First-principles data

Measurements on Mg17La2 (P63/mmc) find a = 10.38 Å (Ni17Th2 type). With PBE, we obtain for Mg17La2 (No. 194) a lattice constant a of 10.36 Å and a lattice constant c of 10.15 Å.
With PBE, we obtain for WMo (No. 65) a lattice constant a of 3.172 Å, a lattice constant b of 4.496 Å, a lattice constant c of 4.470 Å, a density of 14.58 g/cm³, a mean distance to the nearest neighbour of 2.741 Å and a shortest distance between two atoms of 2.741 Å.
With PBE, we obtain for W3MoGe2Si6 (No. 44) a lattice constant a of 4.607 Å, a lattice constant b of 4.609 Å and a lattice constant c of 15.93 Å.
As measured, SiS2 (I-42d) has a = 5.42, c = 8.718 Å (X-ray diffraction). As measured, SiS2 (Ibam) has a density of 2020 kg/m³ (298 K). Calculations on tetragonal SiS2 (I-42d) with PBE yield a lattice constant a of 5.647 Å, a lattice constant c of 8.728 Å, a density of 2.200 g/cm³, a mean distance to the nearest neighbour of 2.158 Å and a mean distance from S to its 2 nearest neighbours of 2.158 Å.
With PBE, we obtain for a substitutional In impurity at the Sn site (In(Sn)) in kesterite-type copper zinc tin sulphide (1 in 4) a lattice constant a of 5.455 Å, a lattice constant c of 10.99 Å, a mean distance from the doped site to its 4 nearest neighbours of 2.495 Å and a change in volume per atom of -0.083 %.
Calculations on LaSi2TaO8 (I-4m2) with PBEsol yield a lattice constant a of 6.882 Å, a lattice constant c of 5.998 Å, a density of 5.892 g/cm³, a mean distance to the nearest neighbour of 1.751 Å and a shortest distance between two atoms of 1.642 Å.
Calculations on a substitutional Cd impurity at the In site (Cd(In)) in InGaS2 (No. 160) (1 in 7) with PBE+D3(BJ) yield a lattice constant a of 3.746 Å, a lattice constant c of 23.15 Å, a mean distance from the doped site to its 4 nearest neighbours of 2.542 Å and a change in volume per atom of -0.990 %.
With rVV10, we obtain for a substitutional Pb impurity at the Sb site (Pb(Sb)) (site 2 of 2) in GeBi2Sb2Se7 (No. 156) (1 in 6) a lattice constant a of 4.163 Å, a lattice constant c of 22.56 Å, a mean distance from the doped site to its 6 nearest neighbours of 3.082 Å and a change in volume per atom of 0.026 %.
With r2SCAN, we obtain for a substitutional In impurity at the Mg site (In(Mg)) in rutile-type magnesium dihydride (1 in 16) a lattice constant a of 4.503 Å, a lattice constant c of 3.021 Å, a mean distance from the doped site to its 6 nearest neighbours of 2.054 Å and a change in volume per atom of 2.429 %.
Calculations on PbSiC2 (No. 115) with PBE yield a lattice constant a of 3.387 Å and a lattice constant c of 4.907 Å.
With r2SCAN, we obtain for a substitutional Si impurity at the Sb site (Si(Sb)) in geversite (platinum diantimonide) (1 in 32) a lattice constant a of 6.486 Å, a mean distance from the doped site to its 4 nearest neighbours of 2.570 Å and a change in volume per atom of -0.852 %.
Calculations on Zn substituting for In in a sheet of InGa3Se4 (1 in 4) with r2SCAN yield a lattice constant a of 3.831 Å, a lattice constant b of 6.653 Å, a height between the outermost atoms of 5.079 Å, a mean distance from the doped site to its 4 nearest neighbours of 2.452 Å and a change in area per atom of 0.091 %.